Calculated properties

Task: estimate the HSEsol result for the (100) facet of ordered Sc0.8In0.2N in C2/m (18.4 Å thick film).
Answer: theoretical VBM–CBM gap 0.49 eV

Q: What does r²SCAN give for RuCoIrNiSi8 in Pmm2?
A: The theoretical VBM–CBM gap is 0.00 eV.

Task: estimate the PBEsol result for the (010) facet of ordered Cd0.5Zn0.5F2 in Cmmm (14.0 Å thick film).
Answer: theoretical VBM–CBM gap 2.67 eV

Task: estimate the LDA result for a 2D form of bulk Janus 3R-MoSSe (3 monolayers).
Answer: theoretical VBM–CBM gap 0.35 eV
When MoSSe (Janus 1H monolayer, P3m1) is measured, the optical gap is 1.75 eV (monolayer, 77 K, photoluminescence).

Q: What does HSE06@PBE give for the (11-20) facet of Mg2AsI in R3m (4.4 Å thick film)?
A: The theoretical VBM–CBM gap is 2.61 eV.

Task: estimate the PBE+D3(BJ) result for the (11-20) facet of LaAgZnAs2 in P3m1 (6.4 Å thick film).
Answer: theoretical VBM–CBM gap 0.36 eV

Task: estimate the PBE result for a 2D form of WSSe in P-3m1 (4 monolayers).
Answer: theoretical VBM–CBM gap 0.84 eV
Experimentally, WSSe (P3m1) has an optical gap of 1.84 eV (film, 1 layer, photoluminescence band centre).

Q: What does B3LYP give for Sn2GeSiO8 in C2/m?
A: The theoretical VBM–CBM gap is 4.03 eV.

Q: What does PBEsol give for the (100) facet of TaNbO5 in Pmn21 (7.7 Å thick film)?
A: The theoretical VBM–CBM gap is 2.30 eV.

Task: estimate the PBEsol result for the (010) facet of Cs2AuCuO2 in C2/m (11.6 Å thick film).
Answer: theoretical VBM–CBM gap 0.90 eV

Task: estimate the PBE0 result for cubic aluminum phosphide.
Answer: theoretical VBM–CBM gap 2.96 eV
Experiment gives AlP (F-43m) a band gap of 2.45 eV (zincblende, 298 K, indirect).

Task: estimate the HSE03 result for a 2D form of ordered WS1.5Te0.5 in Pmc21 (2 monolayers).
Answer: theoretical VBM–CBM gap 1.01 eV